Calculated properties

| formula | symmetry | case | theory | remark | result | experiment |
|---|---|---|---|---|---|---|
| Mn₂Mg₂N | P4/mmm | - | DFT-PBE | - | calculated electronic band gap 0.00 eV | - |
| ordered Si₀.₅Sn₀.₅ | F-43m | - | DFT-r2SCAN | - | calculated direct gap Eg,dir 1.026 eV | - |
| MoHfN₂ | P-6m2 | +1.6% uniaxial strain along [1-100], other dimensions held | DFT-PBEsol | - | DOS within ~0.2 eV of EF 0.457 states/eV per atom; strain energy Es 3.397 meV per atom; axial stress under uniaxial loading (tensile positive) 5.485 GPa | - |
| LiBiPb2O6 | P4/mmm | - | SevenNet-l3i5 (machine-learned potential) | - | E_f -0.82 eV atom⁻¹ | - |
| CrTiB | P-62m | - | DFT-PBE | - | volume per atom 11.0 A^3/atom | - |
| Na₆S₅O | P31m | - | PET-OMAD-S (machine-learned potential) | - | volume per atom 20.7 A^3/atom | - |
| brannerite-type ZnV2O6 | C2/m | at 2 GPa | DFT-PBEsol | - | volume per atom 10.6 A^3/atom | ZnV2O6 (C2) at ambient pressure: volume = 11.07 Å³/atom (diffraction) |
| wurtzite SnC | P63mc | started as wurtzite | DFT-PBE | - | volume per atom 16.4 A^3/atom | - |
| Pb2GeSe3 | P3m1 | P3m1 order with 17% unlike pairs | PET-MAD-S 1.6 (machine-learned potential) | - | volume per atom 27.2 A^3/atom | - |
| 2H-WTe2 | P63/mmc | - | r2SCAN+rVV10 | - | softest optical mode frequency at q = 0 (negative if unstable) 21.41 cm⁻¹ | - |
| Al₂CuInO₄ | P-6m2 | on the lattice of InCuGa2O4 | DFT-r2SCAN | - | calculated electronic band gap 0.00 eV | - |
| TiCoPtAl | Pmmm | -0.8% biaxial strain in the (001) plane | MACE-MPA-0 (machine-learned potential) | - | volume per atom 13.7 A^3/atom | - |
| ordered Hg₀.₅Cd₀.₅Se | P3m1 | - | PET-OMAD-S (machine-learned potential) | - | volume per atom 28.5 A^3/atom | - |
| ordered AlAs₀.₅Sb₀.₅ | P-4m2 | - | PBEsol+D3(BJ)+SOC | - | volume per atom 25.1 A^3/atom | - |
| rock salt BaO | Fm-3m | - | DFT-r2SCAN | - | isotropic Poisson ratio (VRH) 0.275; longitudinal wave velocity of the polycrystalline aggregate 4.675 km s⁻¹; transverse sound velocity vt of the polycrystalline aggregate 2.604 km s⁻¹; θD from the mean sound velocity 309.2 K | Poisson's ratio = 0.282 (rock salt, 280 K, adiabatic, Hill average of single-crystal constants, ultrasonic pulse), longitudinal speed of sound = 4.523 km/s (rock salt, 298 K, adiabatic, Hill average of single-crystal constants, ultrasonic pulse), transverse speed of sound = 2.43 km/s (rock salt, 298 K, adiabatic, Hill average of single-crystal constants, ultrasonic pulse), Debye temperature = 320 K |
| ZrTi₂PbS₆ | P4/mmm | - | DFT (LDA) | doubtful: it includes the strain energy of another functional's geometry | E_f -0.96 eV atom⁻¹ | - |